Computed values

Task: estimate the PBEsol+SOC result for Al<sub>4</sub>AuGdGe<sub>2</sub> (space group R-3m).
Answer: DOS within ~0.2 eV of E<sub>F</sub> 0.415 states/eV per atom, maximum site-projected spin moment 6.713 μB and maximum magnitude of the site-projected orbital moment 0.138 μB

Task: estimate the LDA result for Sn<sub>4</sub>Pt<sub>3</sub>Ni<sub>5</sub>Zr<sub>4</sub> (space group P-43m) (remark: doubtful: it includes the strain energy of another functional's geometry).
Answer: formation energy from the elements -0.58 eV/atom

Q: What does PET-MAD-S 1.6 (machine-learned potential) give for CdK<sub>2</sub>SiS<sub>4</sub> (space group I-42m)?
A: The formation energy from the elements is -1.06 eV/atom.

Task: estimate the PBEsol result for AuAgK<sub>2</sub>Te<sub>2</sub> (space group C2/m).
Answer: CBM effective mass 0.34 m_e

Q: What does PET-MAD-S 1.6+D3(BJ) (machine-learned potential) give for Mg₄SeSTe₂ (space group Aem2)?
A: The G<sub>H</sub> is 15.96 GPa, the E<sub>VRH</sub> is 42.79 GPa, the ν<sub>H</sub> is 0.341, the polycrystalline longitudinal sound velocity is 4.402 km/s, the polycrystalline transverse sound velocity is 2.163 km/s and the elastic-constant Debye temperature T<sub>D</sub> is 237.6 K.

Q: What does PBEsol give for Co10NiPtAl4 (space group Imm2)?
A: The length of lattice vector a is 5.016 Å, the cell parameter along the b axis is 8.151 Å, the lattice parameter c is 8.844 Å, the density is 8.735 g cm⁻³, the mean nearest-neighbour (NN) spacing is 2.439 Å and the shortest Ni nearest-neighbour distance is 2.446 Å.

Task: estimate the PBEsol result for In<sub>2</sub>CuPt<sub>2</sub>MnTi<sub>2</sub> (space group P-4m2) (lattice fixed to that of Ti<sub>2</sub>MnPt<sub>2</sub>CuAl<sub>2</sub>).
Answer: mean nearest-neighbour (NN) spacing 2.595 Å and average nearest-neighbor distance at the 8-coordinate In site 2.615 Å

Task: estimate the SG4 result for Mg3P2O8 (space group Cmce) (+2% biaxial strain in the (001) plane, other dimensions held).
Answer: calculated band gap E<sub>g</sub> 4.73 eV

Q: What does SCAN give for MoW<sub>2</sub>Se<sub>4</sub>Te<sub>2</sub> (space group P3m1) ((0001)-plane biaxial strain: +1.5%)?
A: The CBM effective mass is 0.40 m_e.

Task: estimate the r2SCAN result for hcp Al.
Answer: incompressibility 89 GPa
When Al (phase not stated) is measured, the bulk modulus is 77.733 GPa (single crystal, 148 K, isothermal, ultrasonic transit time).

Q: What does EAM (force field) give for Ni2AgCu3Al2 (space group R3m)?
A: The volume per atom is 13.7 A^3/atom.

Task: estimate the SevenNet-0 (machine-learned potential) result for PtAlIn (space group P4/nmm) (+2.25% uniaxial strain along [100]).
Answer: strain energy E<sub>s</sub> 2.302 meV/atom and axial stress under uniaxial loading (tensile positive) 1.649 GPa

Q: What does PBEsol give for SnGeS4 (space group P-42c) (on the lattice of SnGeSe4)?
A: The calculated E<sub>g</sub> (direct) is 1.163 eV.

Task: estimate the rVV10 result for C<sub>14</sub>H<sub>18</sub>Ag<sub>2</sub>Cl<sub>4</sub>N<sub>2</sub> (space group C2/m).
Answer: volume per atom 11.1 A^3/atom

Q: What does rev-vdW-DF2 give for BiAg (space group Pmma) (lattice fixed to that of CuBi)?
A: The calculated band gap E<sub>g</sub> is 0.00 eV.
In the lab, unstrained BiAg (phase not stated) shows a band gap of 0 eV (a metal, no gap).

Task: estimate the r2SCAN result for C<sub>3</sub>BrN (space group P2<sub>1</sub>/m) (P = 4 GPa).
Answer: calculated band gap E<sub>g</sub> 3.30 eV

Q: What does SCAN give for LiYO<sub>2</sub> (space group P6<sub>3</sub>/mmc)?
A: The hole effective mass (harmonic mean over directions) is 1.384 m_e.

Q: What does PBEsol give for ZnIr<sub>4</sub>Co (space group P4/mmm)?
A: The elastic stiffness constant C<sub>11</sub> is 561.9 GPa, the elastic stiffness constant C<sub>12</sub> is 148.7 GPa, the elastic stiffness constant C<sub>13</sub> is 197.4 GPa, the elastic stiffness constant C<sub>33</sub> is 383.9 GPa, the elastic stiffness constant C<sub>44</sub> is 144.1 GPa and the ν<sub>H</sub> is 0.279.

Q: What does PBEsol+U+SOC give for Eu2MnH6 (space group P-3m1)?
A: The net magnetization is 1.66 μB/atom.

Q: What does HSE06+D3(BJ) give for YBrClI (space group P-1) (uniaxial [010] strain of +1%, laterally clamped)?
A: The calculated E<sub>g</sub> (direct) is 3.683 eV and the hole effective mass (harmonic mean over directions) is 3.767 m_e.

Task: estimate the PET-OMAD-S (machine-learned potential) result for Rh<sub>2</sub>Ir<sub>2</sub>ZrSc<sub>3</sub> (space group P4mm) (remark: without LO-TO splitting).
Answer: ω<sub>max</sub>(Γ) 315 1/cm

Q: What does HISS give for V<sub>3</sub>C<sub>2</sub> (space group Cmcm)?
A: The DOS within ~0.2 eV of E<sub>F</sub> is 0.275 states/eV per atom.

Q: What does optPBE-vdW give for D022 Pd<sub>3</sub>V (space group I4/mmm) (remark: not the ground state)?
A: The calculated band gap E<sub>g</sub> is 0.00 eV.

Task: estimate the PBEsol+SOC result for FeB (space group Pnma) (up-down-up-down spin configuration).
Answer: maximum site-projected spin moment 0.969 μB, maximum magnitude of the site-projected orbital moment 0.026 μB and total energy with respect to the ferromagnetically initialised state 59.21 meV per Fe atom
Measurements on FeB (Pnma) find an ordered moment of 1.1 μB (for Fe, 4 K, magnetisation).

Q: What does PBEsol give for Nb<sub>4</sub>Ti<sub>2</sub>ZrHfGe<sub>4</sub> (space group Amm2) (P = 16 GPa)?
A: The DOS within ~0.4 eV of E<sub>F</sub> is 0.487 states/eV per atom.

Task: estimate the SevenNet-0 (machine-learned potential) result for Pd<sub>3</sub>Cu<sub>5</sub>Ni (space group Imm2).
Answer: volume per atom 13.0 A^3/atom

Q: What does SevenNet-0 (machine-learned potential) give for InCaSeS (space group R3m)?
A: The elastic stiffness constant C<sub>44</sub> is 19.36 GPa, the ν<sub>H</sub> is 0.316, the polycrystalline longitudinal sound velocity is 3.959 km/s, the polycrystalline transverse sound velocity is 2.053 km/s and the elastic-constant Debye temperature T<sub>D</sub> is 232.5 K.

Task: estimate the SevenNet-0 (machine-learned potential) result for Ga<sub>2</sub>In<sub>2</sub>AsSb<sub>3</sub> (space group R-3m).
Answer: incompressibility 50 GPa

Q: What does PBEsol give for ZrMnGaC (space group P-6m2) (on the lattice of TiMnGaC)?
A: The mean nearest-neighbour (NN) spacing is 2.161 Å and the average nearest-neighbor distance at the 3-coordinate Zr site is 2.216 Å.

Q: What does PBE0 give for BiLuO<sub>4</sub> (space group P2<sub>1</sub>/c) (under uniaxial strain of +1% in the [001] direction)?
A: The calculated E<sub>g</sub> (direct) is 3.145 eV.

Q: What does rVV10 give for CO2 (space group Pbcn) (at 6 GPa)?
A: The CBM effective mass is 0.87 m_e.

Task: estimate the r2SCAN result for CdNa<sub>4</sub>As<sub>2</sub> (space group R-3m) ((0001)-plane biaxial strain: -1.2%).
Answer: CBM effective mass 0.18 m_e